Computed values

We ran PET-MAD-S 1.6 (machine-learned potential) on Lu2Ac2Te3S3 [Cm] and found that its bulk elastic modulus is 53 GPa.
We ran HSE on In2La3 [Immm] (biaxial ε∥ = -1.2%, (010) plane) and found that its average volume per atom is 31.9 A^3/atom.
We ran r²SCAN on Lu3N2 [P-3m1] and found that its e-ph resistivity at 300 K (I ∥ ab) is 19.32 μΩ cm, its phonon-limited resistivity along the c axis at 300 K is 96.17 μΩ cm, its e-ph coupling constant is 0.267 and its electron mean free path at 300 K is 8.576 nm.
We ran GGA-PBEsol on ordered Ge0.1Sn0.9 [R3m] (biaxial ε∥ = +3%, (0001) plane) and found that its average DOS within approximately ±0.2 eV of the Fermi level is 0.116 states/eV per atom, its E_strain is 15.78 meV atom⁻¹ and its average of the two in-plane principal stresses (tension taken as positive) is 2.347 GPa.
When Al5GaN5P [P3m1] is calculated with GGA-PBEsol (remark: doubtful), the e-ph resistivity at 300 K (I ∥ ab) is 235.5 μΩ cm, the phonon-limited resistivity along the c axis at 300 K is 1627 μΩ cm, the e-ph coupling constant is 1.058 and the electron mean free path at 300 K is 2.682 nm.
We ran HISS on TaCuGe [P63/mmc] (on the lattice of ZrCuGe) and found that its wavenumber of the lowest-lying optical phonon at the Brillouin zone centre (negative if imaginary) is 84.00 cm-1.
When Ca2Fe2OS2F2 [I4/mmm] is calculated with HSE, the wavenumber of the lowest-lying optical phonon at the Brillouin zone centre (negative if imaginary) is 57.84 cm-1.
When ordered Cd0.5Zn0.5Te [Pmc21] (+4.5% [100]/[001] shear strain) is calculated with OFR2, the E_strain is 2.803 meV atom⁻¹ and the shear stress is 0.652 GPa.
When Sc2SiGe [Amm2] (+3.38% shear strain between [010] and [001]) is calculated with r²SCAN, the wavenumber of the lowest-lying optical phonon at the Brillouin zone centre (negative if imaginary) is 151.8 cm-1.
When L10 IrV (biaxial ε∥ = +1%, (100) plane) is calculated with HSE (remark: without LO-TO splitting), the highest optical phonon frequency at Γ is 245 cm-1.
We ran B3LYP on CaRb2Cl2I2 [I4/mmm] (under 1.5 GPa) and found that its calculated band gap is 5.72 eV.
In experiments on unstrained Mn3N2 (I4/mmm), the ordered moment is 3.4 μB (for Mn, 11 K, neutron powder diffraction). We ran GGA-PBEsol on η-Mn3N2 [I4/mmm] (+3% biaxial strain in the (001) plane, other dimensions held) and found that its average DOS within approximately ±0.4 eV of the Fermi level is 0.587 states/eV per atom, its ω_max(Γ) of the simulation cell is 661.5 cm-1, its largest single-site spin moment (m_max) is 2.690 μ_B, its E_strain is 20.56 meV atom⁻¹ and its average of the two in-plane principal stresses (tension taken as positive) is 10.11 GPa.